| compound | symmetry | case | functional | volume [Å³ per atom] | experiment |
|---|---|---|---|---|---|
| CsCl-type CaPd | - | - | r²SCAN | 21.7 | - |
| cubic boron phosphide | - | -3% biaxial strain in the (111) plane | PET-OMAD-S (machine-learned potential) | 11.0 | unstrained BP (F-43m): volume = 11.77 Å³/atom (diffraction) |
| high tridymite (silica) | - | +2% biaxial strain in the (0001) plane | Vashishta (force field) | 17.7 | unstrained SiO2 (P63/mmc): volume = 15.23 Å³/atom (diffraction) |
| TaWC2 | P4/mmm | +2.4% biaxial strain in the (001) plane | PBEsol | 11.0 | - |
| Ga5PAs4 | R3m | - | GFN1-xTB (tight binding) | 23.7 | - |
| delta-TaN | Fm-3m | - | SCAN | 10.5 | TaN (P6/mmm): volume = 11.31 Å³/atom (diffraction) |
| antiperovskite Ca3SnO | - | - | LDA | 21.2 | volume = 22.59 Å³/atom (diffraction) |
| Nb2AsP | Cm | -1% uniaxial strain along [001] | PET-OMat-S (machine-learned potential) | 17.0 | - |
| monoclinic WPt6Al6 | Cm | -1% biaxial strain in the (001) plane | PET-OMat-S (machine-learned potential) | 16.2 | - |
| orthorhombic NiCu3 | Cmmm | at 4.5 GPa | r²SCAN | 10.9 | - |
| rhombohedral ordered Ge0.5Si2.5N4 | R-3m | - | PBE | 8.7 | - |
| monoclinic Sc2TaNbO8 | P2 | - | PBEsol | 11.5 | - |
| tetragonal B2S2Te | I4_1md | at 4.5 GPa | PET-OMat-S (machine-learned potential) | 16.0 | - |
| trigonal AlB2N2P | P3m1 | - | PBEsol | 9.3 | - |
| B6N5P | R3 | -2.4% biaxial strain in the (0001) plane | GFN1-xTB (tight binding) | 6.6 | - |
| rhombohedral NaAu4Bi2 | R-3m | - | PBE | 22.8 | - |
| beta-silicon nitride | - | -1.6% biaxial strain in the (10-10) plane | PBEsol | 10.3 | unstrained Si3N4 (P63/m): volume = 10.39 Å³/atom (200 K, diffraction) |
| monoclinic Ta3Nb4N7 | C2/m | at 6 GPa | PBEsol | 10.3 | - |
| hexagonal Co2AgPd | P-6m2 | -0.8% uniaxial strain along [1-100] | EAM (force field) | 13.7 | - |
| Ba2CaTeO6 | Fm-3m | at 3 GPa | PBEsol | 14.3 | - |
| cubic cadmium oxide | Fm-3m | - | PBE | 13.7 | volume = 12.94 Å³/atom (diffraction) |
| GaInAsSb | R3m | - | PBEsol+D3(BJ) | 27.4 | - |
| trigonal ZrSi5C6 | P3m1 | - | PET-OMat-S (machine-learned potential) | 11.5 | - |
| Sr4RhNbO8 | C2/m | - | MACE-MPA-0 (machine-learned potential) | 14.7 | - |